Computed values

compound & space group & system & theory & remark & result & measured \\
\hline
BaTiSb₂ & No. 122 & (110) slab & DFT-r2SCAN & on (110), next to Ba and Ti & energy barrier for dissociating gaseous H₂ on the surface (r²SCAN) 0.25 eV; final-state energy for H₂ dissociation onto adjacent sites (r2SCAN) -0.23 eV & - \\
ZrBi₂ & No. 62 & (103) slab & DFT-r2SCAN & - & vacuum work function 4.4 eV & - \\
Ba₂Pt₃Ge₃ & No. 193 & - & r²SCAN+rVV10 & - & maximum local moment m_max 0.16 μB; saturation magnetization 0.00 T; energy of the lowest non-ferromagnetic order relative to the ferromagnetic state -21 meV per magnetic atom & - \\
ScMnCo & No. 74 & - & the RPA on formation and cohesion (on r²SCAN's orbitals) & - & E_coh (RPA) 3.72 eV/atom & - \\
MoB4 & P63/mmc & - & r²SCAN+rVV10 & - & magnetic moment 0.0 μB per atom & - \\
Cr2GeC & R-3m & - & DFT-r2SCAN & - & V/N 12 A^3/atom & - \\
Al₃SbTe₃ & No. 20 & - & r²SCAN+rVV10 & - & bulk modulus B 36 GPa & - \\
ordered Hf₁.₅Ti₁.₅C₂Bi & No. 156 & - & DFT-r2SCAN & with spin-orbit coupling & formation energy ΔEcp relative to the most competing phases 42 meV atom⁻¹ & - \\
Rb₂Nb₄₀Sb₁₁Te₄I₂ & No. 44 & - & r²SCAN+rVV10, for its lowest face & - & E_surf 0.12 J/m^2; workfunction ϕ 4.73 eV & - \\
NbNiTe₂ & No. 53 & - & r²SCAN+rVV10 & another defect is cheaper & formation energy E_f of the most favorable swap defect between two different elements 2.17 eV & - \\
Be₄B₆O₁₃ & No. 143 & - & HSE06 (on a learned potential's structures, which DFT didn't relax again where its forces were small, with any size correction from that potential's own relaxations, and in HSE06's lattice) & here with no correction for the supercell's size & lowest barrier to long-range interstitial Cu migration with the HSE06 hybrid functional 1.43 eV & - \\
TaMo4C5 & P63/mmc & - & DFT-r2SCAN & - & formation energy per atom -0.2 eV/atom & - \\
YNb₂C₃ & No. 12 & - & DFT-r2SCAN & - & Wulff-averaged surface energy 1.21 J/m^2; flatness of the equilibrium crystal habit 1.01; elongation of the crystal's equilibrium form 1.02; degree of sphericity of the equilibrium crystal habit 0.81; formation energy of a 5-nanometer particle -0.432 eV/atom & - \\
Ca₃SnO & No. 194 & Hᵢ defect & r²SCAN, against HSE06's band edges & - & formation energy of interstitial H⁺ with the Fermi level at the valence band maximum 1.12 eV & - \\
MgZn₂O₃ & No. 186 & - & DFT-r2SCAN & - & formation energy per atom -2.0 eV/atom & - \\
Ba₂SiS₃F₂ & No. 62 & - & DFT-HSE06 & - & theoretical energy band gap 4.5 eV & - \\
Sr2Mg2CuAs3 & P63/mmc & - & r²SCAN+rVV10 & - & G-modulus 43 GPa; modulus of elasticity 103 GPa & - \\
Fe₄NiGa & No. 12 & - & DFT-r2SCAN & - & crystal density 8.25 g/cm3; formation energy ΔEcp relative to the most competing phases 52 meV atom⁻¹; E_coh 4.45 eV/atom; Fermi-level density of states 0.71 per eV per atom & - \\
NaAcSe₂ & No. 166 & - & PBE0 & - & formation energy per atom -2.0 eV/atom & - \\
SrO₂·8H₂O & No. 13 & - & DFT-r2SCAN & - & V/N 8 A^3/atom & - \\
LaYCu₂O₂Se₂ & No. 99 & (103) slab & DFT-r2SCAN & - & surface energy per unit area 0.8 J/m^2 & - \\
Rb₂MgBr₄ & No. 139 & - & r²SCAN+rVV10 & - & crystal density 3.66 g/cm3; formation energy ΔEcp relative to the most competing phases 8 meV atom⁻¹; E_coh 3.23 eV/atom & - \\
Rb₂MnGaN₄ & No. 13 & - & DFT-r2SCAN & - & crystal density 3.88 g/cm3; formation energy ΔEcp relative to the most competing phases 343 meV atom⁻¹; E_coh 3.38 eV/atom & - \\
Hf₅NbC₆ & No. 12 & - & DFT-r2SCAN & - & crystal density 11.95 g/cm3; formation energy ΔEcp relative to the most competing phases -4 meV atom⁻¹; E_coh 8.02 eV/atom; Fermi-level density of states 0.16 per eV per atom & - \\
BaBeSi₂S₆ & No. 140 & - & r²SCAN+rVV10 & - & bulk modulus B 33 GPa & - \\
Rb₈PbBr₇ & No. 215 & - & the study of doping limits (r²SCAN+rVV10, against HSE06's band edges) & - & p-type Fermi level limit above Ev -0.06 eV; upper limit of the Fermi level under n-type doping, measured down from the CBM -0.30 eV & - \\
Rh15(B6AsO18)(BO3)10 & R-3 & - & B3LYP & - & magnetic moment 0.0 μB per atom & - \\
Ra₃SnSi₃Se & No. 12 & - & r²SCAN+rVV10 & - & formation energy per atom -0.9 eV/atom & - \\
AgSbO3 & Fd-3m & - & DFT-r2SCAN & - & theoretical Eg (direct) 0.95 eV & band gap 2.3 eV (powder, spectroscopic ellipsometry) \\
Ba₈Ta₁₄WTcO₄₈ & No. 149 & - & DFT-r2SCAN & - & bulk modulus B 96 GPa & - \\
Ti₃Sn₁₂OsO₃₂ & No. 69 & - & r²SCANh & - & formation energy per atom -2.1 eV/atom & - \\
BaW₂₈Al₆Ge₂B₃₂ & No. 65 & - & DFT-r2SCAN & - & formation energy per atom -0.3 eV/atom & - \\